With SevenNet-0 (machine-learned potential), we obtain for Al4 Ge1 O8 (C2/m, monoclinic) (remark: without LO-TO splitting) a highest zone-center phonon of 842 cm⁻¹.
Calculations on a 2D sheet of FeCoO₄ (iron cobalt oxide) (P2/m, monoclinic) (1-layer-thick film) with PBE+D3(BJ) yield a density of states within about 0.2 eV of the Fermi level of 0.573 states/eV per atom, a spin polarisation near the Fermi level of -95.05 % and a largest spin moment on one atom of 2.047 μB.
Calculations on Al7 Ga1 S2 Se3 Te3 (Pm, monoclinic) with r2SCAN yield an electron effective mass of 0.58 electron masses.
With PBEsol, we obtain for L11 CoPt a volume of 13.1 Å³ per atom. Measurements on CoPt (P4/mmm) find a volume of 13.34 Å³/atom (diffraction).
Calculations on the (110) surface of Ru (Fm-3m) (9.3 Å film) with PBE yield a density of states within about 0.2 eV of the Fermi level of 1.336 states/eV per atom.
With PBEsol, we obtain for Al2 As2 Ga3 In1 N4 (P1, triclinic) a mean distance from N to its 4 nearest neighbours of 2.001 Å.
Calculations on a sheet of Sb3In2GaSe6Te3 with r2SCAN+rVV10 (remark: doubtful) yield an ionization energy of 4.71 eV.
Calculations on a Ta atom occupying a Ti lattice site in O6 Si2 Ti1 (C222, orthorhombic) (1 out of 4) with PBEsol yield a lattice constant a of 5.049 Å, a lattice constant b of 9.546 Å, a lattice constant c of 5.905 Å, a mean distance from the doped site to its 4 nearest neighbours of 1.897 Å and a change in volume per atom of 0.800 %.
With r2SCAN, we obtain for Sr₃ZrHf₂O₉ (strontium zirconium hafnium oxide) (Cmmm, orthorhombic) an electron effective mass of 0.50 electron masses.
With HSE06@PBE, we obtain for the Cl1 F1 Li2 (110) surface (P4/mmm, tetragonal) (9.5 Å thick layer) (remark: doubtful: the cells may differ in a second way, such as a distortion that only some of them made, so their differences needn't come from the stated change) a calculated band gap of 7.68 eV.
Calculations on a neutral O monovacancy in tetragonal GeO₂ (24-atom cell, O-rich growth conditions) with PBEsol yield a formation energy of 4.67 eV.
With SCAN, we obtain for Rh2Al5 (P63/mmc) a density of states within about 0.4 eV of the Fermi level of 0.164 states/eV per atom.